We ran MACE-MPA-0 (machine-learned potential) on a (100) slab of orthorhombic AlGa₄Sb₅ (Imm2) (film thickness 8.8 Å) and found that its γ_surf is 0.4 J m⁻².
We ran DFT-PBEsol on tetragonal CoNiSi₄ (P4/nmm) and found that its density of states within about 0.4 eV of the Fermi energy is 0.193 states/eV per atom.
When a (11-20) slab of hexagonal MnO₂Zn (P-6m2) (film thickness 5.3 Å) is calculated with DFT-PBEsol (remark: not the ground state), the magnetic moment is 1.2 μB/atom.
When rhombohedral LaAlO3 (R-3c) is calculated with DFT-PBEsol, the cell parameter a is 5.353 angstrom, the c is 13.05 angstrom, the theoretical density is 6.580 g/cm³, the mean NN distance is 2.016 angstrom and the separation of the closest pair of atoms is 1.899 angstrom. In experiments on it, a = 3.792 Å (pseudocubic perovskite, single crystal, pseudocubic cell) and the density is 6.51 g/cm³ (rhombohedral perovskite).
We ran HSE06@PBE on a neutral S vacancy (next to 3 Sn) in HfSn3S8 (R-3m) (24-atom cell) and found that its computed largest spacing between adjacent energy levels near the Fermi level is 1.035 eV and its computed ε(lowest unoccupied) − ε(highest occupied) is 1.035 eV.
When the (11-20) surface of NaYF4 (R-3m) (5.7 Å film) is calculated with DFT-PBE, the electron affinity (EA) is 1.6 eV.
When stishovite (SiO2) (P42/mnm) is calculated with DFT (r2SCAN), the cell parameter a is 4.185 angstrom, the c is 2.669 angstrom, the theoretical density is 4.269 g/cm³, the mean NN distance is 1.760 angstrom and the average distance from Si to its 6 nearest neighbors is 1.777 angstrom. As measured, it has a = 4.18, c = 2.668 Å (rutile type, single crystal, single-crystal XRD) and a density of 4.28 g/cm³ (stishovite, ambient conditions).
When a Liᵢ⁰ center in rhombohedral Mg₃O₅Zn₂ (R-3m) (40-atom supercell, elemental reference states) is calculated with r2SCAN+D3(BJ)-ATM (remark: doubtful: it includes the strain energy of another functional's geometry), the formation enthalpy is 3.0 eV.
We ran hybrid DFT (HSE06) on a (100) slab of rutile O₂Sn (P4₂/mnm) (film thickness 4.8 Å) and found that its computed lowest direct bandgap is 3.455 eV. In the lab, bulk O2Sn (rutile, P42/mnm) shows a band gap of 3.7 eV (0 K).
We ran DFT-PBE on a (110) slab of ZB AsGa (film thickness 12.2 Å) and found that its ionization energy is 4.9 eV. Experimentally, it has an ionisation energy of 5.5 eV (zinc blende, single crystal, (110) face, cleaved in UHV).
We ran MACE-MPA-0 (machine-learned potential) on a Bᵢ⁰ center in rhombohedral Al₂NbRu₄Ti (R-3m) (32-atom supercell, elemental reference states) and found that its formation enthalpy is 1.8 eV.
We ran DFT-PBEsol on a Coᵢ⁰ center in orthorhombic Co₃NiSi₈ (Cmmm) (24-atom supercell, elemental reference states) and found that its formation enthalpy is -0.1 eV.